Computed values

We ran GFN1-xTB (tight binding) on trigonal Al1 As2 Ga1 (space group P3m1) (+1.5% isotropic strain within the (0001) plane) and found that its volume is 23 Å³/atom.
We ran HSE06 hybrid DFT on LaRu2In2B (space group P4/mmm) and found that its bulk modulus is 134 GPa.
We ran OFR2 on tetragonal Ca1 Ni1 Pb1 (space group P4/nmm) and found that its formation energy is -0.3 eV/atom.
We ran rev-vdW-DF2 on rutile niobium dioxide (space group P4₂/mnm) (external pressure of 2.5 GPa) and found that its volume is 12 Å³/atom. Experiment gives NbO2 (I41/a) at ambient pressure a volume of 11.71 Å³/atom (diffraction).
We ran DFT (PBEsol) on CaMgNi4 (space group F-43m) and found that its formation energy is -0.2 eV/atom.
When orthorhombic Al2 As1 Sb1 (space group Pmn2₁) (external pressure of 6 GPa) is calculated with HSE06 hybrid DFT, the calculated band gap is 1.3 eV.
We ran WC on TiNi2Al3 (space group P-3m1) and found that its calculated band gap is 0.0 eV.
When Mo2AlNi (space group Cmmm) is calculated with DFT (PBEsol), the mean Fermi velocity is 3.441 10⁵ m/s, the spin polarisation near the Fermi level is -9.27 %, the largest spin moment on one atom is 0.139 μB, the Drude plasma energy (mean over directions) is 5.679 eV and the resistivity times mean free path, ρλ (mean over directions) is 8.382 10⁻¹⁶ Ω m².